Zn$_2$MgSSe$_2$ [Imm2] was studied in r2SCAN, where its calculated band-gap energy equals 2.36 eV. Within HSE12s, a lithium dopant on a silver site in AgSc$_3$Mg$_2$ [P4/mmm] (25% Li-doped) is found to have a density of states within about 0.4 eV of the Fermi energy of 0.717 states/eV per atom. Within SevenNet-l3i5 (machine-learned potential), a neutral copper-on-rhodium antisite in Cu$_7$Rh [Fm$\bar{3}$m] (supercell of 32 atoms, under rhodium-rich conditions) is found to have an E$_{form}$ of 0.01 eV. Within optB88-vdW, the (0001) surface of Nb2W5 [R-3m] (12.9 Å film) is found to have a density of states within about 0.2 eV of the Fermi energy of 0.703 states/eV per atom. Within LDA, a tantalum dopant on a tin site in strontium orthostannate [P4$_2$/ncm] (site fraction 1/4) is found to have a calculated widest band gap in the vicinity of the Fermi level of 2.804 eV and a calculated HOMO-LUMO gap of 0.000 eV. When undoped Sr2SnO4 (Cmce) is measured, the optical gap is 4.6 eV (roughly, at an unstated temperature, by optical absorption). Within r²SCAN+SOC, a (100)-oriented surface of CuIrBa [C2/m] (10.6 Å thin film) is found to have a work function φ of 2.44 eV. A neutral tellurium-on-sulfur antisite (site 6 of 6) in Zr$_2$Hf$_3$S$_6$Te$_4$ [P1] (30-atom cell, μ$_i$ = μ$_i$(pure element)) was studied in PET-OMat-S (machine-learned potential) (remark: doubtful: it includes the strain energy of another functional's geometry), where its E$_{form}$ equals 1.14 eV. A neutral vacancy on the fluorine sublattice (next to 2 Ca) in AgCaRb$_2$F$_6$ [P4/mmm] (30-atom cell, μ$_i$ = μ$_i$(pure element)) was studied in PBEsol, where its E$_{form}$ equals 2.74 eV. Within PBEsol, a (110)-oriented surface of quaternary Heusler CoFeCrGe [F$\bar{4}$3m] (6.0 Å thin film) (remark: doubtful) is found to have a total magnetic moment per atom of 0.32 μ_B/atom. A (110) film of CaMgYZn (about 10 Å thick, with Sc for the outermost Ca) was studied in PBEsol, where its calculated band-gap energy equals 0.00 eV. WZrPdSe$_6$ [Cm] was studied in HSEsol, where its density of states within about 0.2 eV of the Fermi energy equals 0.148 states/eV per atom. Within EAM (force field), the (100) surface of Ti5MoCu2 [I4/mmm] (8.9 Å film) is found to have a surface formation energy of 1.56 J m-2.